PET-OMat-S (machine-learned potential) predicts that Mo3GeSi5 in Cm has an enthalpy of formation of -0.41 eV atom⁻¹.
WC gives ScSb2FeO6 in R3m (remark: doubtful: it includes the strain energy of another functional's geometry) an enthalpy of formation of -1.80 eV atom⁻¹.
PBE gives ordered Ta1.5Nb0.5O5 in Pm (5 GPa) a m_h* (harmonic average over directions) of 1.954 m_e.
PBEsol predicts that LiFePO4 (lithium iron phosphate) in Pnma (biaxially strained by -1% in the (001) plane) has a volume of 10.1 Å^3/atom. In experiments on unstrained LiFePO4 (Pnma), the volume is 10.39 Å³/atom (293 K, diffraction).
r²SCAN gives AgAlCl4 in P-42c a calculated smallest valence-to-conduction band gap at the same k-point of 4.238 eV.
LDA (VWN) predicts that AuCo2Mn in Pmm2 has a density of states N(E) averaged over approximately E_F ± 0.2 eV of 0.931 states/eV per atom, a mean Fermi velocity ⟨v_F⟩ of 2.295 10⁵ m/s, an electron spin polarization in an energy window around E_F of -63.65 % and a maximum local spin moment of 3.291 Bohr magnetons.
PET-MAD-S 1.6 (machine-learned potential) predicts that PdAu2Ag2Sb in P-4m2 has an enthalpy of formation of 0.15 eV atom⁻¹.
CHGNet 0.3.0 (machine-learned potential) gives rutile (titanium dioxide) a Hill shear modulus of 91.07 GPa, a Young's modulus (Voigt–Reuss–Hill average) of 236.7 GPa, a stiffness matrix element C11 of 246.9 GPa, a stiffness matrix element C12 of 160.6 GPa, a stiffness matrix element C13 of 149.6 GPa and a stiffness matrix element C33 of 388.4 GPa. Experiment gives it a shear modulus of 112.4 GPa (rutile, 298 K, isotropic average), a Young's modulus of 290 GPa (rutile), a C11 of 270 GPa (rutile, single crystal), a C12 of 173.3 GPa (rutile, single crystal), a C13 of 149 GPa (rutile, single crystal, 293 K) and a C33 of 484 GPa (rutile, single crystal, 293 K).
PET-OMat-S (machine-learned potential) gives Ta2AlLaS8 in Cm (ε_biax = -3% in the (001) plane, all other strains zero) an elastic strain energy of 19.38 meV per atom and an avg. in-plane stress (+ = tension) of -4.497 GPa.
PBE gives AlBN2 in Cm (biaxially strained by +0.5% in the (001) plane) (remark: without LO-TO splitting) an ω_max(Γ) of 1115 cm-1.
PBE gives NbTa2Ge6 in C222 a unit cell dimension a of 5.000 Å, a b lattice parameter of 8.659 Å, a lattice constant c of 6.813 Å, a density of 10.03 g/cc and an average distance from each atom to its closest neighbor of 2.684 Å.
PBE predicts that Ga3Al2N2As3 in R3m has a volume of 18.0 Å^3/atom.
PET-MAD-S 1.6 (machine-learned potential) gives rock salt silver chloride in Fm-3m (+1.5% strain applied along the [001] axis) a volume of 21.6 Å^3/atom. In experiments on unstrained AgCl (Fm-3m), the volume is 21.33 Å³/atom (diffraction).
PBE+U predicts that MnTl3Ag2F9 in Pmc21 has a magnetization M of 0.20 μB per atom.
HSE06@PBE gives ordered Cd0.25Zn0.75Se0.5Te0.5 in Pm a calculated smallest valence-to-conduction band gap at the same k-point of 1.461 eV.
PBE gives WSnNa6O8 in P2 (biaxially strained by +2.4% in the (001) plane) a calculated smallest valence-to-conduction band gap at the same k-point of 2.504 eV.
LDA predicts that C11b NbSi2 in I4/mmm (-0.5% biaxial strain in the (001) plane) has a density of states N(E) averaged over approximately E_F ± 0.2 eV of 0.317 states/eV per atom, a mean Fermi velocity ⟨v_F⟩ of 6.631 10⁵ m/s, an elastic strain energy of 0.984 meV per atom and an avg. in-plane stress (+ = tension) of -1.905 GPa.
PET-MAD-S 1.6 (machine-learned potential) predicts that ordered In0.5Al1.5BN3 in P3m1 has a volume of 9.7 Å^3/atom.
PBE gives CrMo2Sc in P2/m (biaxially strained by -2% in the (100) plane) a volume of 15.5 Å^3/atom.
PBEsol predicts that KFe2S6 in Fd-3m (at 8 GPa) (remark: not the ground state) has a magnetization M of 0.31 μB per atom.
PET-OMAD-S (machine-learned potential) gives CuAu-I ordered In0.5Ga0.5As in P-4m2 a stiffness matrix element C44 of 37.69 GPa, a Poisson's ratio ν_H in the Hill approximation of 0.286, an empirically estimated Vickers hardness of 4.354 GPa, a polycrystalline longitudinal sound velocity of 4.196 km/s, an isotropic aggregate V_S of 2.298 km/s and a Debye characteristic temperature from elastic data of 259.4 K.
PBEsol gives SbTe4 in P4/mcc (ε_biax = +2.4% in the (001) plane, all other strains zero) an avg. in-plane stress (+ = tension) of 2.585 GPa.
PBEsol gives Ni3CoSi8 in C2/m (biaxially strained by -2% in the (100) plane) a volume of 12.4 Å^3/atom.
PBE predicts that ScPb2NbO6 in Pmm2 (-1% biaxial strain in the (010) plane) (remark: doubtful) has a m_h* (harmonic average over directions) of 0.486 m_e.